DFT results

Crystal & Symmetry & Case & Functional & Remark & Result & experimental value \\
\hline
La3V2N6 & I4/mmm & - & DFT (r2SCAN) & - & cell volume per atom 14 A^3/atom & volume 14.01 Å³/atom (diffraction) \\
Sn4Pb2STe5 & P3m1 & uniaxial strain ∥ [11-20]: +3% & DFT (r2SCAN) & doubtful: the cells may differ in a second way, such as a distortion that only some of them made, so their differences needn't come from the stated change & computed VBM–CBM gap 0.4 eV & - \\
HfPt3Zn2 & P4/mmm & - & DFT-PBEsol & - & D(E) averaged from about 0.2 eV below to about 0.2 eV above EF 0.465 states/eV per atom & - \\
hexagonal zirconium(II) oxide & P-62m & +0.5% isotropic strain within the (0001) plane & DFT (LDA) & - & D(E) averaged from about 0.2 eV below to about 0.2 eV above EF 0.066 states/eV per atom & - \\
Cu2ZnSiTe2Se2 & Fmm2 & at 8 GPa & GW (G₀W₀@HSE06) & - & computed Eg^dir 1.304 eV & - \\
SrScS2 & Imma & ordered variant in C2/m & MVS & - & D(E) averaged from about 0.4 eV below to about 0.4 eV above EF 0.423 states/eV per atom & - \\
Pt4NiCu5 & P4/mmm & +2% biaxial strain in the (001) plane & EAM (force field) & doubtful: it relaxed to a cell whose proportions differ from the given one's by over 8% & strain energy per atom 3.541 meV per atom; mean biaxial stress (tension positive) 2.128 GPa & - \\
Bi2Si3O9 & P63/m & +2.4% [1-100] uniaxial strain, lateral dimensions fixed & DFT (r2SCAN) & - & directional harmonic mean hole mass ⟨1/mh*⟩⁻¹ 2.232 m₀; strain energy per atom 2.808 meV per atom; σ_uniaxial (tensile > 0) 3.120 GPa & - \\